r2SCAN run on Ta5Ru (C2/m, monoclinic), (001) plane strained biaxially by -1.5%, remaining dimensions unchanged finished: density of states within about 0.2 eV of the Fermi level = 0.659 states/eV per atom, energy relative to the unstrained cell = 13.16 meV/atom, mean in-plane stress, positive in tension = -8.261 GPa
rev-vdW-DF2 run on Mg2Al2S2Se3 (P-3m1, trigonal) finished: volume = 22.1 Å³ per atom
rSCAN run on potassium hexaiodoplatinate (K2PtI6) (P4/mnc, tetragonal) finished: volume = 38.9 Å³ per atom [expt.: volume 37.90 Å³/atom (diffraction)]
PBEsol run on Ru2MoCrN4 (P-6m2, hexagonal) finished: bulk modulus = 347 GPa
PBEsol run on AlB2-type chromium diboride, +3% (0001) biaxial strain (remark: without LO-TO splitting) finished: highest zone-center phonon frequency = 848 cm⁻¹
r2SCAN run on MnAu4Mg3 (I4/mmm, tetragonal), +1.5% (001) biaxial strain finished: density of states within about 0.2 eV of the Fermi level = 0.305 states/eV per atom, spin polarisation near the Fermi level = -10.51 %, largest spin moment on one atom = 4.199 μB, energy relative to the unstrained cell = 1.211 meV/atom, mean in-plane stress, positive in tension = 0.797 GPa
GFN1-xTB (tight binding) run on ordered Ge0.9Sn0.1 (I-4, tetragonal), +0.8% (001) biaxial strain finished: volume = 25.1 Å³ per atom
GLLB-SC run on Ge3Si3N8 (R3), +3% uniaxial strain along [0001], other dimensions held finished: mean electron effective mass = 0.32 electron masses